First-principles data

| Crystal | Space group | System | Theory | Mean atomic volume [Å^3/atom] | experiment |
|---|---|---|---|---|---|
| Sc₃S₄ (scandium sulfide) | I4/mmm | biaxial ε∥ = +1.6%, (100) plane | BEEF-vdW | 20.5 | - |
| CeZrPd₂Sb₂ (cerium zirconium palladium antimonide) | C2/m | uniaxial strain ∥ [11-20]: +1.5% | PBEsol | 21.2 | - |
| NaDyS₂ (sodium dysprosium sulfide) | R-3m | biaxial ε∥ = -2%, (11-20) plane | MACE-MPA-0 (machine-learned potential) | 22.5 | - |
| CdGaSbSe | R3m | - | r²SCAN | 28.9 | - |
| MoRuSi (molybdenum ruthenium silicide) | I4mm | - | PET-OMat-S (machine-learned potential) | 13.7 | - |
| NaCl-type mercury sulfide | - | - | PBEsol | 20.4 | HgS (F-43m): volume 25.05 Å³/atom (diffraction) |
| HgMg₃O₄ (mercury magnesium oxide) | P-4m2 | - | HSEsol+SOC | 12.8 | - |
| LaCo2Sb2 | Fmmm | - | SevenNet-0 (machine-learned potential) | 20.5 | - |
| Al2In2PAsSb2 | Fmm2 | -2% uniaxial strain along [100] | HSE06 | 27.6 | - |
| t-zirconia | - | - | MS0 | 11.4 | volume 11.16 Å³/atom (diffraction) |
| RbAgS | P-6m2 | - | SCAN+rVV10 | 26.4 | - |
| Ti₄AlN₂S | P-6m2 | - | WC | 12.5 | - |